r²SCAN run on Cs₄PRb₂Sb (P-6m2) finished: theoretical smallest direct gap = 0.526 eV
RS-DDH run on AlSe (P6₃mc) finished: theoretical smallest direct gap = 3.152 eV
r²SCAN run on Al₆CoGe₂ (P-6), -3% uniaxial deformation along [11-20] finished: atomic volume = 16.2 Å³ per atom
GGA-PBEsol run on Au₂Ga₅SbSn (Imm2) finished: density of states N(E) averaged over approximately E_F ± 0.2 eV = 0.447 states/eV per atom
GGA-PBEsol run on ordered Sn₀.₃Ge₀.₄Si₀.₃ (Imm2), ε_biax = -0.75% in the (001) plane finished: atomic volume = 25.0 Å³ per atom
PET-MAD-S 1.6 (machine-learned potential) run on MgCdSe2 (P-6m2) finished: B_0 = 52 GPa
SevenNet-l3i5 (machine-learned potential) run on Cs₂S₄ScY (P-3m1) finished: C44 = 20.76 GPa, ν_H = 0.269, longitudinal wave speed c_L in a polycrystal = 4.315 km s⁻¹, v_t (polycrystal) = 2.425 km s⁻¹, Debye characteristic temperature from elastic data = 265.2 K
GGA-PBEsol run on IrRu₂Ti₃ (I4/mmm), ordering with I4/mmm symmetry, 67% of pairs unlike finished: enthalpy of formation = -0.79 eV atom⁻¹
MACE-MPA-0 (machine-learned potential) run on antifluorite ORb₂ (Fm-3m), pressurized to 0.5 GPa finished: atomic volume = 26.1 Å³ per atom [experiment: ORb2 (Fm-3m) at ambient pressure: volume = 25.52 Å³/atom (diffraction)]
HSEsol run on Ru₂ScTi₂V₂Zr (P-4m2) finished: theoretical energy band gap = 0.00 eV
HSE run on Ru₂SiTi (Fm-3m), +1% uniaxial deformation along [110] finished: theoretical smallest direct gap = 1.161 eV
DFT-LDA run on AlCl₄Cs₂F₄Sc (I4/mmm) finished: theoretical smallest direct gap = 4.143 eV
MACE-MPA-0 (machine-learned potential) run on CdSe₆Sn₅ (C2/m) finished: modulus of rigidity (Hill average) = 18.20 GPa, Hill-averaged Young's modulus = 48.37 GPa, ν_H = 0.329, longitudinal wave speed c_L in a polycrystal = 3.437 km s⁻¹, v_t (polycrystal) = 1.735 km s⁻¹, Debye characteristic temperature from elastic data = 193.0 K
PET-OMat-S (machine-learned potential) run on Rh7Zn (Fm-3m) (remark: without LO-TO splitting) finished: highest Γ-point phonon frequency = 248 cm⁻¹
DFT-LDA run on Br₂HfS₂ (C2/m), ε_biax = +4.5% in the (001) plane, all other strains zero finished: theoretical smallest direct gap = 1.459 eV
PET-MAD-S 1.6 (machine-learned potential) run on CdHg₂La (Fm-3m) finished: modulus of rigidity (Hill average) = 18.23 GPa, Hill-averaged Young's modulus = 49.99 GPa, C11 = 84.71 GPa, C12 = 54.36 GPa, C44 = 20.61 GPa, ν_H = 0.371
HSE run on CMnY (P4₂/mmc) (remark: not the ground state; doubtful) finished: modulus of rigidity (Hill average) = 51.72 GPa, Hill-averaged Young's modulus = 130.9 GPa, C11 = 149.3 GPa, C12 = 65.70 GPa, C13 = 62.13 GPa, C33 = 157.0 GPa
SevenNet-l3i5 (machine-learned potential) run on Cd₅HgSe₃Te₃ (P3m1) finished: atomic volume = 33.3 Å³ per atom
SevenNet-l3i5 (machine-learned potential) run on Ga₂RuZr₆ (P-62m) finished: C44 = 22.06 GPa, ν_H = 0.402, longitudinal wave speed c_L in a polycrystal = 4.288 km s⁻¹, v_t (polycrystal) = 1.736 km s⁻¹, Debye characteristic temperature from elastic data = 213.2 K
WC run on BaCoP₂V (I-4m2), pressurized to 3 GPa finished: density of states N(E) averaged over approximately E_F ± 0.2 eV = 0.880 states/eV per atom, spin polarisation near the Fermi level = 37.29 %, largest local spin magnetic moment μ_spin = 0.584 μ_B
GGA-PBEsol run on Cs₂NiRh₂S₄ (Cmme), ε_biax = -0.8% in the (001) plane finished: E_strain = 0.606 meV per atom, half-trace of the in-plane stress tensor (compression negative) = -0.465 GPa
TASK run on At₂Cl₂Cs₂Pb (I4/mmm) finished: reciprocal of the direction-averaged inverse hole effective mass = 1.116 m0
PBEsol+DMFT run on CoI₃ (C2/m), -1.6% uniaxial deformation along [010] finished: max. long-lived d moment (PM state) = 0.000 μ_B, maximum instantaneous local moment of a d shell = 1.291 μ_B
r²SCAN+D3(BJ) run on BiOPS₂ (P4/nmm), pressurized to 2 GPa finished: a-axis length = 3.701 Å, lattice parameter c = 12.79 Å, crystal density = 6.068 g/cc, average nearest-neighbor distance = 2.263 Å, shortest S–X distance (X in the first shell) = 2.063 Å, distance from S to its farthest first-shell neighbor = 2.625 Å
WC run on AgAlO₂ (P6₃/mmc), applied [11-20]–[1-100] shear of +2.4% (remark: doubtful) finished: reciprocal of the direction-averaged inverse hole effective mass = 2.246 m0
HSEsol run on CoCu₅Pt (R3m), ε_biax = +2.4% in the (0001) plane finished: net spin moment = 0.31 μB/atom
HISS run on B₃Nb₂Zr₂ (C2/m), in the Zr₂Nb₂C₃ lattice finished: theoretical energy band gap = 0.00 eV
HSE run on LiLuTe₂ (R-3m) finished: theoretical energy band gap = 1.70 eV
SevenNet-l3i5 (machine-learned potential) run on Pb2Cd2S3Te (R3m) finished: enthalpy of formation = -0.46 eV atom⁻¹
MACE-MPA-0 (machine-learned potential) run on Sc3In3SnSe8 (R-3m) finished: modulus of rigidity (Hill average) = 18.83 GPa, Hill-averaged Young's modulus = 47.12 GPa, C11 = 68.38 GPa, C12 = 16.04 GPa, C13 = 18.08 GPa, C33 = 46.80 GPa
MACE-MPA-0 (machine-learned potential) run on MnCr2B4 (Immm) (remark: without LO-TO splitting) finished: highest Γ-point phonon frequency = 886 cm⁻¹
vdW-DF-C09 run on Ba₂GeZn₇ (P-4m2) finished: density of states N(E) averaged over approximately E_F ± 0.2 eV = 0.661 states/eV per atom